Simulation summary

Calculations on AlN (wurtzite), Zn content 25% and Zr content 25% of cation sites (fully relaxed, single Al24Zn12Zr12N48 SQS) with GGA-PBEsol (remark: not checked against measurements) yield an a of 3.291 Å and a cell parameter c of 5.044 Å.
With GGA-PBEsol, we obtain for vacancy-compensated Gd-doped Pca2₁ ZrO2, Gd on 6.25% of cation sites and vacancies on 1.56% of O sites ((001) growth plane, +1% biaxial strain, disorder represented by a single quasi-random Zr30Gd2O63 supercell) (remark: not checked against measurements) an a of 5.315 Å, a lattice parameter b of 5.128 Å and a cell parameter c of 5.079 Å.
With r²SCAN, we obtain for BaPdSb2 in Cmcm, no. 63 (a < c < b) (remark: without dispersion, so weakly bound layers or chains may lie too far apart) a lattice constant a of 4.942 Å, a b of 18.643 Å and a cell parameter along the c axis of 4.946 Å. Experimentally, it has a = 4.877, b = 18.583, c = 4.889 Å (X-ray diffraction, on the paper's own axes).
With LDA, we obtain for Zr-doped polar orthorhombic (Pca2_1) HfO2 with Zr on 50% of cation sites, the dopants filling adjacent cation planes normal to the polar phase's c axis in turn (no applied stress or strain, modeled with a Hf16Zr16O64 cell) an a of 5.198 Å, a lattice parameter b of 4.997 Å and a cell parameter c of 5.014 Å.
With r²SCAN, we obtain for YNi4B in P6/mmm a lattice constant a of 4.9443 Å and a cell parameter along the c axis of 6.8858 Å.
With LDA, we obtain for vacancy-compensated Fe-doped Pca2₁ Hf0.5Zr0.5O2, Fe on 12.5% of cation sites and vacancies on 3.12% of O sites (fully relaxed, single Hf14Zr14Fe4O62 SQS) (remark: not checked against measurements) an a of 5.188 Å, a lattice parameter b of 4.976 Å and a cell parameter c of 5.013 Å.
Calculations on rutile TiO2 with 2 La for Ti and 1 O vacancy in 8 formula units (lowest arrangement found, (110) film clamped to the lattice of SnO2, space group P1, the ideal rutile cell's axes a ≤ b) with r2SCAN+rVV10 (remark: not checked against measurements; the rutile cell is probably only metastable; the rutile cell is partly reconstructed; for one orientation of the dopants) yield a lattice constant a of 4.860 Å, a b of 4.981 Å, a unit-cell edge length c of 3.230 Å, a formula-unit volume of 37.64 Å³ and a maximum lattice angle deviation from 90° of 14.4 deg.
With GGA-PBEsol, we obtain for perovskite NdAlO3 (stress-free, space group Pnma, pseudocubic axes a ≤ b ≤ c) (remark: functionals give different space groups) a lattice constant a of 3.741 Å, a b of 3.753 Å, a unit-cell edge length c of 3.753 Å and a formula-unit volume of 52.70 Å³.
Calculations on AlN (wurtzite), Mg content 12.5% and Ge content 12.5% of cation sites (fully relaxed, single Al36Mg6Ge6N48 SQS) with HSE (remark: not checked against measurements) yield an a of 3.138 Å and a cell parameter c of 5.022 Å.
With r²SCAN, we obtain for BaPdSi3 in I4mm, no. 107 a lattice constant a of 4.410 Å and a cell parameter along the c axis of 10.257 Å. As measured, it has a = 4.396 Å (X-ray powder diffraction).
Calculations on ZrCo2Si2 in I4/mmm, no. 139 with r²SCAN yield a lattice constant a of 3.719 Å and a cell parameter along the c axis of 9.6016 Å.
With r²SCAN, we obtain for cerium-doped HfO2 in the polar Pca2_1 phase, Ce on 12.5% of cation sites ((111) growth plane, +2% biaxial strain, disorder represented by a single quasi-random Hf28Ce4O64 supercell) (remark: not checked against measurements) an a of 5.337 Å, a lattice parameter b of 5.130 Å and a cell parameter c of 5.155 Å.
With GGA-PBEsol, we obtain for zinc blende AlN doped with Ge on 6.25% of cation sites, charge-compensated by cation vacancies on 2.08% of cation sites (fully relaxed, single Al44Ge3N48 SQS) (remark: not checked against measurements) an a of 4.383 Å.
With GGA-PBEsol, we obtain for RP-phase Sr3Ti2O7 ((001) film at +1% biaxial strain, space group Fmm2, the ideal Ruddlesden-Popper cell's axes a ≤ b) (remark: not checked against measurements; its symmetry isn't settled) a lattice constant a of 3.925 Å, a b of 3.925 Å, a unit-cell edge length c of 20.090 Å, a formula-unit volume of 154.77 Å³ and an average cation–anion–cation bond angle between linked octahedra of 177.6 deg.
Calculations on titanium-doped Hf0.5Zr0.5O2 in the polar Pca2_1 phase, Ti on 12.5% of cation sites ((001) growth plane, +2% biaxial strain, disorder represented by a single quasi-random Hf14Zr14Ti4O64 supercell) with r2SCAN+rVV10 (remark: not checked against measurements) yield an a of 5.340 Å, a lattice parameter b of 5.096 Å and a cell parameter c of 4.995 Å.
With LDA, we obtain for anatase-type TiO2 with Ti-site co-doping by 1 Ca and 2 Ta per 8 formula units (lowest-energy configuration found, zero stress, space group P1, axes of the ideal anatase cell with a ≤ b) (remark: not checked against measurements) a lattice constant a of 3.750 Å, a b of 3.812 Å, a unit-cell edge length c of 10.201 Å, a formula-unit volume of 36.45 Å³ and a maximum lattice angle deviation from 90° of 0.7 deg.
Calculations on w-Al0.75Sc0.25N with 6.25% Si and 2.08% compensating vacancies on the cation sublattice ((0001) growth plane, 0% biaxial strain, disorder represented by a single quasi-random Al32Sc12Si3N48 supercell) with r²SCAN (remark: not checked against measurements) yield an a of 3.216 Å and a cell parameter c of 5.005 Å.
With r²SCAN, we obtain for YRh2B2C in I4/mmm, no. 139 a lattice constant a of 3.766 Å and a cell parameter along the c axis of 10.357 Å.
With r²SCAN, we obtain for BaIn in Cmcm, no. 63 (unit cell chosen so that c < a < b) a lattice constant a of 8.246 Å, a b of 12.694 Å and a cell parameter along the c axis of 5.580 Å.
Calculations on anatase-type TiO2 with Ti-site co-doping by 1 Sc and 1 Ta per 8 formula units (lowest-energy configuration found, relaxed to zero stress, space group P-42m, parent anatase axes with a ≤ b) with GGA-PBEsol (remark: not checked against measurements) yield a lattice constant a of 3.806 Å, a b of 3.806 Å, a unit-cell edge length c of 9.730 Å and a formula-unit volume of 35.24 Å³.
Calculations on the 180° domain wall on the (10-10) plane in wurtzite Al0.870B0.130N (zigzag inversion domain boundary (IDB*), single random configuration of 216 sites) with r2SCAN+rVV10 yield a cell length a (monodomain) of 3.042 Å and a lattice parameter c of a single domain of 4.867 Å.
With r2SCAN+rVV10, we obtain for sphalerite-structure Al0.67Sc0.33N:Lu (8.33 at.% of cations) (fully relaxed, single Al28Sc16Lu4N48 SQS) (remark: not checked against measurements) an a of 4.590 Å.
With LDA, we obtain for wurtzite-structure GaN with 41.7% of its cation sites occupied by Sc ((0001) growth plane, -3% biaxial strain, disorder represented by a single quasi-random Ga28Sc20N48 supercell) (remark: not checked against measurements) an a of 3.204 Å and a cell parameter c of 5.310 Å.
With HSE, we obtain for vacancy-compensated Sb-doped Pca2₁ Hf0.5Zr0.5O2, Sb on 6.25% of cation sites and vacancies on 1.56% of O sites (fully relaxed, single Hf15Zr15Sb2O63 SQS) (remark: not checked against measurements) an a of 5.285 Å, a lattice parameter b of 5.056 Å and a cell parameter c of 5.091 Å.
Calculations on GaN (wurtzite), Sr content 25% and Zr content 25% of cation sites (fully relaxed, single Ga24Sr12Zr12N48 SQS) with HSE (remark: not checked against measurements) yield an a of 3.504 Å and a cell parameter c of 5.404 Å.
Calculations on Ta5Ni4P4 in I4/m with r²SCAN yield a lattice constant a of 9.890 Å and a cell parameter along the c axis of 3.502 Å.
With r2SCAN+rVV10, we obtain for polar orthorhombic Hf0.5Zr0.5O2 whose cation sites are 3.12% Al and 3.12% Y, with 1.56% of the O sites vacant to compensate (fully relaxed, single Hf15Zr15AlYO63 SQS) (remark: not checked against measurements) an a of 5.255 Å, a lattice parameter b of 5.049 Å and a cell parameter c of 5.080 Å.
With r2SCAN+rVV10, we obtain for PbSnO3 (perovskite) (sp. gr. R3c, zero applied stress, pseudo-cubic basis with c ≥ b ≥ a) a lattice constant a of 4.072 Å, a b of 4.073 Å, a unit-cell edge length c of 4.073 Å and a formula-unit volume of 67.54 Å³.
Calculations on AlN (wurtzite), Mg content 25% and Si content 25% of cation sites (fully relaxed, single Al24Mg12Si12N48 SQS) with r²SCAN (remark: not checked against measurements) yield an a of 3.128 Å and a cell parameter c of 4.987 Å.
With LDA, we obtain for rock-salt Zn0.67Mg0.33O with 4.17% Y substitution and 2.08% compensating cation vacancies (both per cation site) (fully relaxed, single Zn29Mg16Y2O48 SQS) (remark: not checked against measurements) an a of 4.225 Å.
With RPBE, we obtain for MoPt in Pmma (axes b < a < c) a lattice constant a of 4.521 Å, a b of 2.764 Å and a cell parameter along the c axis of 4.994 Å. In experiments on it, a = 4.475, b = 2.729, c = 4.914 Å (on the paper's own axes).
With r²SCAN, we obtain for wurtzite ZnO with Se on 2.08% of the anion sites (stress-free, Zn48O47Se cell) (remark: not checked against measurements) an a of 3.250 Å and a cell parameter c of 5.238 Å.